First-principles data

| Crystal | Space group | System | Theory | Remark | Cell volume per atom [Å^3/atom] | measured |
|---|---|---|---|---|---|---|
| Pt7Rh | P4/mmm | - | GFN1-xTB (tight binding) | - | 17 | - |
| Be₂Ir₄GaAl | R3̄m | (0001) biaxial strain, ε = -0.8% | DFT-PBEsol | - | 12 | - |
| barium iron niobate | P4/mmm | (001) biaxial strain, ε = +1.5% | LDA+U | not the ground state | 13 | - |
| YAlO3 | Imma | - | DFT (LDA) | - | 10 | YAlO3 (P63/mmc): volume 12.34 Å³/atom (diffraction) |
| Li6CuCl8 | Fm-3m | - | MACE-MPA-0 (machine-learned potential) | - | 18 | - |
| MgMnBi | F4̄3m | - | PET-OMat-S (machine-learned potential) | - | 24 | - |
| TaNb₃C₃ | R3m | (0001) biaxial strain, ε = +1% | MACE-MPA-0 (machine-learned potential) | - | 13 | - |
| Ga₃AlP₃As | R3m | - | MACE-MPA-0 (machine-learned potential) | - | 21 | - |
| Sn2GeSiO8 | Pm | +3% biaxial strain in the (001) plane | SevenNet-l3i5 (machine-learned potential) | - | 11 | - |
| beta-tin nitride | - | - | DFT-r2SCAN | - | 17 | - |
| Rb₃NbSe₄ | I4̄2m | - | DFT-PBE | - | 47 | - |
| WMoO4 | P-6m2 | -1% biaxial strain in the (0001) plane | optB88-vdW | - | 11 | - |
| AgAu₂N | P4/mmm | (001) biaxial strain, ε = +1% | PW91 | - | 20 | - |
| orthorhombic perovskite barium titanate | - | -1.6% uniaxial strain parallel to [100] | rigid-ion Morse (force field) | doubtful | 13 | unstrained BaTiO3 (Amm2): volume 12.85 Å³/atom (diffraction) |
| NiAuMg₂ | P4/mmm | (110) biaxial strain, ε = +1% | revPBE | - | 17 | - |
| NbTe2 | R3m | at 8 GPa | optB88-vdW | - | 25 | NbTe2 (C2/m) at ambient pressure: volume 26.20 Å³/atom (diffraction) |
| Al2Te3 | P61 | at 2 GPa | PET-OMat-S+D3(BJ) (machine-learned potential) | - | 29 | - |
| simple cubic tin | - | - | WC | - | 28 | Sn (I41/amd): volume 27.05 Å³/atom (diffraction) |
| LuYO₃ | P3m1 | - | DFT-r2SCAN | - | 13 | - |
| ordered WS₀.₇₅Se₁.₂₅ | Cm | +1.5% uniaxial strain parallel to [010] | PBE+D3(BJ) | - | 19 | - |
| SnCu | R-3m | - | PET-OMAD-S (machine-learned potential) | - | 18 | SnCu (P63/mmc): volume 19.33 Å³/atom (diffraction) |
| Pd₂Ge | P6₃/mmc | - | DFT-PBEsol | - | 15 | - |
| Al₃Nb₃As₈ | P6̄ | - | DFT-PBEsol | - | 23 | - |
| Hg6Se3TeS2 | P2 | - | DFT-PBEsol | - | 26 | - |